Calculated properties

Ta2WMoSe8 (space group Imm2) was studied in DFT-LDA, where its computed electronic band gap equals 0.0 eV.
gallium nitride (GaN) was studied in HSE06@PBE, where its computed electronic band gap equals 2.9 eV. When it is measured, the band gap is 3.4 eV (bulk).
Ba3Hf2SnO9 (space group P4/mmm) (P = 4 GPa) was studied in GGA-PBE, where its computed electronic band gap equals 2.7 eV.
Within HSE03, sylvanite AuAgTe4 is found to have a computed electronic band gap of 0.0 eV. Experiment gives AuAgTe4 (P2/c) a band gap of 0 eV (metallic, no gap).
Within GGA-PBEsol, PbSn4SeTe4 (space group I4/mmm) ((001)-plane biaxial strain: +1%) is found to have a computed electronic band gap of 0.0 eV.
MgZnAsI (space group P3m1) was studied in PBE+D3, where its computed electronic band gap equals 0.4 eV.
MoGaAs (space group I4mm) was studied in DFT-LDA, where its computed electronic band gap equals 0.0 eV.
zeta-dimanganese nitride was studied in DFT-LDA, where its computed electronic band gap equals 0.0 eV.
Within r²SCAN, Co3PtSi8 (space group Cmmm) (P = 4 GPa) is found to have a computed electronic band gap of 0.0 eV.
BiSbSeTe2 (space group Cm) was studied in r²SCAN0, where its computed electronic band gap equals 1.0 eV.
Within GGA-PBE, FePtNi2 (space group Pmm2) (biaxially strained by -4.5% in the (001) plane, cell otherwise fixed) is found to have a computed electronic band gap of 0.0 eV.
Within HSE, sodium manganese dioxide (NaMnO2) (space group P-1) is found to have a computed electronic band gap of 3.9 eV.
Within PBE0, PZT 50/50 (Pb2ZrTiO6) (space group P4mm) is found to have a computed electronic band gap of 4.4 eV.
zinc silicon nitride (ZnSiN2) (space group P3m1) was studied in HSE06@PBE, where its computed electronic band gap equals 2.1 eV.
Pb4SSe2Te (space group Pm) was studied in AM05, where its computed electronic band gap equals 1.1 eV.
Ba2LaSbO6 (space group C2/m) was studied in HSE, where its computed electronic band gap equals 5.7 eV.